Crystal  Space group  System  Theory  Remark  Theoretical E_gap [eV]  experiment
MgCd2Hg2Te5  R3m  -  BEEF-vdW  doubtful: the gap is so narrow that the bands may be crossed or inverted  0.0  -
AlCuI4  I-4  -  TPSSh  -  3.6  -
Bi2VSbO8  I-4  at 10 GPa  HSE06  -  3.4  -
Br2ClRh  C2/m  -  DD-PBE0  -  2.9  -
Ag2CdTe4Zr  I-42m  -  HSE03  -  1.1  -
B4P3Sb  P3m1  uniaxially strained by +1% along [1-100]  LDA  -  0.0  -
Cd5S3Se2  I-4m2  uniaxially strained by -1% along [001]  PBEsol  -  0.7  -
Hf3ScZr2  P-62m  -  HSE06  -  0.0  -
In2Te  Cmcm  +1% biaxial strain in the (100) plane  HISS+SOC  -  0.0  -
F2H4KNa5  Cm  -  GW (G₀W₀@r2SCAN)  -  6.6  -
FeGa2Te4  P-42m  -  SCAN+rVV10  not the ground state  0.0  -
Te6TiZr2  R-3  -  rVV10  -  0.0  -
AuMoZr2  P4/mmm  +2.25% [100]/[001] shear strain  HSE06  -  0.0  -
NbO4Sc  Pnc2  -  r2SCAN+SOC  -  3.9  NbO4Sc (monoclinic wolframite-type, P2/c): band gap = 4.8 eV (powder, UV-vis diffuse reflectance)
GaH4InNa2  Amm2  uniaxial strain ∥ [001]: +2.4%, transverse dimensions constant  DSH  -  1.9  -
β-GaSe  -  -  vdW-DF2  doubtful: the gap is so narrow that the bands may be crossed or inverted  0.1  band gap = 2.0 eV
Ba2BrInO3  P4/nmm  (001) biaxial strain, ε∥ = +2%, ε⊥ = 0  GW (G₀W₀@HSE06)  -  3.5  -
B2FeInO6  R-3  uniaxially strained by -2% along [11-20]  r2SCAN  not the ground state  1.6  -
BrCl3CsLi2Rb  Cm  -  HSE06  -  5.7  -
NaCl-type MgTe  -  under biaxial strain of +0.5% in the (001) plane  HSE06  -  1.0  unstrained MgTe (F-43m): band gap = 3.6 eV
hcp Ni  P63/mmc  +1.5% [1-100]/[11-20] shear strain  LDA (VWN)  -  0.0  unstrained Ni (Fm-3m): band gap = 0 eV (a metal, no gap)
AsBGaN  P-6m2  -  LDA  doubtful: the gap is so narrow that the bands may be crossed or inverted  0.1  -
Br5Cs2MoO  I4mm  under biaxial strain of +1.5% in the (001) plane  HSE06  -  2.6  -
CsS3Si  P-1  uniaxial strain ∥ [100]: +1.5%, transverse dimensions constant  r2SCAN0  -  4.2  -